Si_(1−x)Ge_x (x = 25%) doped with 10^20.02 cm⁻³ Ga and grown at 900 °C
functional: HSE (25% exact exchange in Si, 33% in Ge) defect energies with mass action
remark: in holes, at the solubility limit
log10 of the doping limit in cm⁻³: 19.91

CN|Si2Ge1|H at +1% strain with 12×10¹² holes per cm²
functional: VASP (PBE, rigid bands)
Stark shift of E$_g$: -92 meV
CET: 1.83 nm

Ba2SrTeO6 (space group C2/m)
functional: DFT-r2SCAN
hydrogenic donor binding energy: 40.58 meV
a$_B$* of a hydrogen-like donor: 11.1 Å
effective static dielectric constant seen by a point charge: 16.1

LiBe$_2$AlSe$_4$ (space group Pc, monoclinic)
functional: DFT-r2SCAN
cell volume per atom: 19.8 A^3/atom

CsNi$_5$SnSe$_2$ (space group P4/mmm, tetragonal)
functional: DFT-PBE
crystallographic density D$_x$: 7.11 g/cm3
decomposition energy (negative if stable): -5 meV/atom
cohesion energy: 4.07 eV atom⁻¹
electronic density of states at the Fermi level N(E$_F$): 0.67 per eV per atom

HfO2: monoclinic HfO2 with 1 O and 4 H added, in charge state +2, structure bfb0ff
functional: DFT-r2SCAN
E − E$_{initial}$: -0.31 eV

CaGaSiH (space group P3m1)
functional: DFT-HSE06
calculated smallest valence-to-conduction band separation at the same k-point: 1.83 eV

TlCuSc$_2$Se$_4$ (space group R3m, rhombohedral), element: Cu, temperature: 600, vacancies: 0
functional: PET-MAD, by classical dynamics
universal-potential MD activation energy Q for copper diffusion in the ideal crystal: 0.28 eV

AcPtSi(10-13) surface (space group P6$_3$/mmc, hexagonal)
functional: DFT-r2SCAN
γ$_{surf}$: 1.16 J/m^2

Hf$_2$Te(001) surface (space group P4/nmm, tetragonal)
functional: DFT-r2SCAN
γ$_{surf}$: 0.07 J/m^2

potassium-doped SnS with a dopant concentration of 10^20.1 cm⁻³, annealed at 275 °C after growth at 700 °C, an anion share of 1 and a hydrogen partial pressure of 10^−2.5 bar
functional: VASP (PBEsol with hybrid band edges)
remark: hydrogen from H2 or its compound with the anion, whichever gives it the lower chemical potential
common logarithm of the number of holes per cubic centimeter: 20.15
log10 of the compensating charge density in cm⁻³: 16.04
supersaturation in energy terms: 0.0190 eV

BaMg2Pt2 (space group I4/mmm), (103) surface
functional: DFT-r2SCAN
γ$_{surf}$: 0.83 J/m^2

ErNi2As2 (space group I4/mmm)
functional: DFT-r2SCAN
formation enthalpy: -0.80 eV atom⁻¹

DyCuSi$_3$ (space group I4mm, tetragonal)
functional: DFT-r2SCAN
remark: 4f moments left out
magnetization M: 0.00 Bohr magnetons per atom

calcium nitride fluoride (Ca$_2$NF) (space group I4$_1$/amd, tetragonal), hydrogen at an interstitial site (H$_\text{i}$)
functional: r2SCAN+rVV10, against HSE06's band edges
donor ionization energy: 1.17 eV
acceptor level above the VBM: 1.69 eV
ionisation energy of the defect's deepest level with respect to the closer band edge: 1.17 eV

zinc borate phosphate (Zn$_3$(BO$_3$)(PO$_4$)) (space group Cm, monoclinic)
functional: DFT-r2SCAN
cell volume per atom: 11.0 A^3/atom
observed: volume 10.90 Å³/atom (diffraction)

Ga$_3$InSb$_4$ as modeled
functional: DFT-PBEsol
ΔE$_f$ relative to the binaries: 13.3 meV/atom

ThTeI2 (space group C2/m)
functional: r2SCAN+D4
formation enthalpy: -1.42 eV atom⁻¹

Ca$_2$Pt (space group P-62m, hexagonal)
functional: DFT-r2SCAN
formation enthalpy: -0.80 eV atom⁻¹

NaNiP (space group P4/nmm), (001) surface, no spin
functional: r2SCAN+rVV10
γ$_{surf}$: 0.42 J/m^2

BaPt (space group Fm-3m)
functional: DFT-PBE
magnetization M: 0.00 Bohr magnetons per atom

tetragonal CsN3 (space group I4/mcm), (101) surface
functional: r2SCAN+rVV10
γ$_{surf}$: 0.30 J/m^2

GaSb, doped with 10^19.75 cm⁻³ Be, grown at 700 °C with anion share 0.9 and 10^−0.5 bar of hydrogen, annealed at 550 °C
functional: HSE (33% exact exchange) defect energies in mass action
remark: in holes, at the solubility limit
log10 of the doping limit in cm⁻³: 20.22

InGeAsO$_6$ (space group P312, trigonal)
functional: DFT-r2SCAN
formation enthalpy: -1.69 eV atom⁻¹

Y$_3$Si$_5$-contacted silicon at a doping level of 2.5×10²⁰/cm³
functional: DFT-PBEsol
work of separation: 2.84 J/m^2

AuOF (space group P2$_1$2$_1$2$_1$, orthorhombic)
functional: DFT-HSE06
calculated band gap: 2.63 eV

4H-SiC crystal grown in hydrogen (10^−1 bar, 1550 °C, anion share 1) with Al incorporated at 10^17.7 cm⁻³ and then heat-treated at 1200 °C
functional: HSE06 defect energies in mass action
remark: hydrogen from H2 or its compound with the anion, whichever gives it the lower chemical potential
common logarithm of the number of holes per cubic centimeter: 16.84
log10 of the solubility limit in cm⁻³: 19.38
supersaturation in energy terms: -1.15 eV

ThTl$_3$ (space group Pm-3m, cubic)
functional: DFT-r2SCAN
formation enthalpy: -0.23 eV atom⁻¹

BaTa$_2$O$_3$(AsO$_4$)$_2$ (space group R-3c, rhombohedral)
functional: DFT-r2SCAN
cell volume per atom: 14.6 A^3/atom

Rb$_3$MgH$_5$ (space group I4/mcm, tetragonal)
functional: DFT-r2SCAN
cell volume per atom: 21.3 A^3/atom
observed: Rb3MgH5 (P4/ncc): volume 22.23 Å³/atom (diffraction)

BaSn (space group Cmcm, orthorhombic)
functional: DFT-PBE
crystallographic density D$_x$: 5.28 g/cm3
cohesion energy: 3.24 eV atom⁻¹
electronic density of states at the Fermi level N(E$_F$): 0.35 per eV per atom

LaTeF (space group P6$_3$/mmc, hexagonal)
functional: an optimally tuned hybrid (PBE-based, with a spin-orbit correction)
calculated difference between the minimum direct gap and the fundamental gap with the optimally tuned hybrid functional: 0.00 eV